Formula; Symmetry; Case; Functional; Volume per atom [Å^3/atom]; measured
orthorhombic Sn2SiGeO8; Immm, No. 71; -; PBE; 10.7; -
monoclinic InAlO3 (indium aluminum oxide); Cm, No. 8; (010) in-plane biaxial strain of +0.8%; PET-OMAD-S (machine-learned potential); 11.3; -
2H-WSe2; P63/mmc; -; rev-vdW-DF2; 20.6; volume = 20.26 Å³/atom (diffraction)
cubic ordered Cd0.25Hg0.75Se; P-43m, No. 215; (001) in-plane biaxial strain of -0.5%; r²SCAN; 29.4; -
AlBN2; Amm2; -; PBE+D3(BJ); 11.6; -
orthorhombic ZrO2 (zirconium oxide); Pbcn, No. 60; -; PET-MAD-S 1.6 (machine-learned potential); 12.5; ZrO2 (P21/c): volume = 11.74 Å³/atom (diffraction)
monoclinic Bi5SbAs6; Cm, No. 8; -; PBE; 29.5; -
orthorhombic InAg3O2 (indium silver oxide); Cmce, No. 64; (100) in-plane biaxial strain of -1.5%; PBEsol; 18.6; -
orthorhombic SrCuO2 (strontium copper oxide); Cmcm, No. 63; -; PBE; 14.8; -
cubic Tl4NiF7 (thallium nickel fluoride); F-43m, No. 216; -; PBE+U; 23.5; -
tetragonal Nb2Cr2CN; P4mm, No. 99; (001) in-plane biaxial strain of -1.5%; r²SCAN; 11.1; -
orthorhombic ordered W0.25Mo0.75N; Pmm2, No. 25; -; PBEsol; 10.0; -
tsumoite (BiTe); -; (0001) in-plane biaxial strain of +1.2%; PBE+D3(BJ); 34.0; unstrained BiTe (P-3m1): volume = 33.94 Å³/atom (diffraction)
tetragonal Hf5Nb3C8 (hafnium niobium carbide); P4/mmm, No. 123; (100) in-plane biaxial strain of +1.5%; PBEsol; 12.0; -
tetragonal GaBP2; P-4m2, No. 115; -; PET-OMat-S (machine-learned potential); 15.9; -
LiBaBi; P-62m; -; PBE; 34.4; -
tetragonal PbCaTi2O6 (lead calcium titanium oxide); P4/mmm, No. 123; P = 1.5 GPa; PET-OMat-S (machine-learned potential); 12.0; -
CdSb-type ZnSb; -; uniaxial strain ∥ [100]: -1%; r2SCAN+rVV10; 23.9; unstrained ZnSb (Pbca): volume = 24.41 Å³/atom (diffraction)
triclinic La2FeCoO6 (lanthanum iron cobalt oxide); P-1, No. 2; uniaxial strain ∥ [100]: +3%; PBEsol; 11.3; -
cubic Ag2O; Pn-3m, No. 224; -; PBE+D3(BJ); 18.1; volume = 17.50 Å³/atom (diffraction)
tetragonal Ga3AsSb2; I-4m2, No. 119; -; PBE; 28.3; -
hcp Co; P63/mmc, No. 194; -; PBEsol; 10.4; volume = 11.08 Å³/atom (diffraction)
orthorhombic BiTaO4 (bismuth tantalum oxide); Cmmm, No. 65; -; PBE; 14.5; BiTaO4 (Pnna): volume = 13.72 Å³/atom (diffraction)
cubic Na3SbO4; P-43n, No. 218; (111) in-plane biaxial strain of +2%; r²SCAN; 15.0; unstrained Na3SbO4 (P2/c): volume = 12.21 Å³/atom (diffraction)